Within HSE06+D3(BJ), C4H8N3O4As (P1, #1) (at 0.5 GPa) is found to have a theoretical smallest valence-to-conduction band gap at the same k-point of 4.627 eV.
Within PBEsol, Mg2OsGa3 (R-3m, #166) is found to have a Debye temperature from elastic constants of 381.3 K.
Within rSCAN, Li2GaAlO4 (Pmn21, #31) is found to have a theoretical VBM–CBM gap of 4.50 eV.
Within LDA, BaSrCo4O8 (P-31m) (on the lattice of BaSrFe4O8) is found to have a magnetic moment per atom of 0.61 μB per atom.
Within HSE06, Cs4Au2PBi (Amm2) (remark: doubtful: two programs disagree under PBEsol) is found to have an average Au-site bond length (first coordination sphere) of 2.369 Å.
Pb2UP2O10 (C2/m, #12) was studied in PBEsol (remark: doubtful), where its directionally averaged hole effective mass (harmonic mean) equals 4.669 m_0.
Within PET-OMat-S (machine-learned potential), TiMnIr (Imma) is found to have an enthalpy of formation of -0.50 eV atom⁻¹.
Within r2SCAN, CaRuPb2O6 (R-3, #148) (+4.5% uniaxial strain along [1-100]) is found to have a N(E) within ~0.2 eV of E_F of 0.210 states/eV per atom, a spin polarization near the Fermi level of 98.45 %, a maximum local spin moment of 1.318 Bohr magnetons, an E_strain of 8.580 meV per atom and a uniaxial stress (tension positive) of 4.200 GPa.
NpSi2 (neptunium disilicide) (C2/c, #15) (+1.5% biaxial strain in the (001) plane) was studied in r2SCAN, where its magnetic moment per atom equals 0.00 μB per atom.
CoPt4Ni2Cu (P4mm) was studied in r2SCAN, where its theoretical VBM–CBM gap equals 0.00 eV.
Mg2SnSiAs4 (I-4, #82) (+1% biaxial strain in the (100) plane) was studied in r2SCAN, where its directionally averaged hole effective mass (harmonic mean) equals 0.266 m_0, its median energy of optical excitations equals 4.137 eV, its E_strain equals 1.267 meV per atom and its mean in-plane stress σ_∥ (positive = tensile) equals 0.803 GPa.
CaMgGe (P-62m, #189) was studied in r2SCAN, where its optical absorption threshold at 10 per micron equals 1.560 eV, its reflectance R at λ = 589 nm equals 58.03 %, its refractive index at 589 nm equals 4.733, its Im(ñ) at 589 nm equals 3.499, its refractive index at 193 nm equals 0.934 and its Im(ñ) at 193 nm equals 1.880.
Within r2SCAN, orthorhombic zinc silicon nitride is found to have a theoretical smallest valence-to-conduction band gap at the same k-point of 4.193 eV.
SrMnCl4 (P2/m, #10) (spins parallel) was studied in DD-r²SCANH, where its theoretical VBM–CBM gap equals 6.72 eV.
Within MS-PBEl, Nb6MoRu (Cmmm) is found to have a N(E) within ~0.4 eV of E_F of 0.736 states/eV per atom.
HfTiCu (Cmmm, #65) was studied in HSE06, where its enthalpy of formation equals -0.09 eV atom⁻¹.
Within MACE-MPA-0 (machine-learned potential), YCu2Sn2 (P4/nmm, #129) is found to have an average volume per atom of 20.7 A^3/atom.
Within PBEsol, Y4GaAlN6 (C2/m, #12) is found to have a theoretical smallest valence-to-conduction band gap at the same k-point of 1.400 eV.
Within r2SCAN, BaAgN (C2/c) is found to have an average electron effective mass of 0.30 m_0.
Within PET-OMat-S (machine-learned potential), Ca8Te3SeH8 (C2/m, #12) is found to have a compression modulus of 44 GPa.
Within HSE06, LaPtSbO6 (P312, #149) (-2.4% biaxial strain in the (10-10) plane) is found to have a theoretical smallest valence-to-conduction band gap at the same k-point of 4.323 eV, an E_strain of 11.10 meV per atom and a mean in-plane stress σ_∥ (positive = tensile) of -5.232 GPa.
Within r2SCAN, Mg3S2Te (Immm, #71) is found to have a mass per unit volume of 3.581 g/cc, a mean nearest-neighbour (NN) spacing of 2.614 Å, a length of lattice vector a of 3.837 Å, a length of lattice vector b of 5.517 Å, a c lattice constant of 11.59 Å and an average Mg-site bond length (6 nearest neighbors) of 2.740 Å.
Within HSE06, C24H56BiI9N4 (P-1, #2) (+3% uniaxial strain along [010]) (remark: doubtful: the cell may not be fully relaxed) is found to have an average volume per atom of 14.3 A^3/atom. In experiments on unstrained C24H56BiI9N4 (P-1), the volume is 12.49 Å³/atom (290 K, diffraction).
CsBiS2 (R3m, #160) was studied in TM, where its enthalpy of formation equals -0.88 eV atom⁻¹.